Computed values

orthorhombic Ga4Pt5Ba2 (space group Fmmm, No. 69)
functional: r²SCAN
V/N: 20.6 Å³ per atom

monoclinic C11H15AgCl2N2O6S (space group P2_1, No. 4)
functional: r²SCAN+rVV10
V/N: 10.3 Å³ per atom

Mn6(P3O10)(P2O7)2 (space group P21/m)
functional: r²SCAN+U
V/N: 12.0 Å³ per atom

NbFeRh14 (space group P4/mmm)
functional: r²SCAN
V/N: 13.9 Å³ per atom

Li2Sr3 (space group P42/mnm)
functional: r²SCAN
V/N: 42.5 Å³ per atom
experiment: volume = 42.21 Å³/atom (293 K, diffraction)

triclinic C17H14N2O2 (space group P-1, No. 2)
functional: r²SCAN+rVV10
V/N: 9.2 Å³ per atom

tetragonal Pt4MgBa2Ge3 (space group P-4m2, No. 115)
functional: r²SCAN
V/N: 21.2 Å³ per atom

orthorhombic RbCs2F3 (space group Immm, No. 71)
functional: r²SCAN
V/N: 25.6 Å³ per atom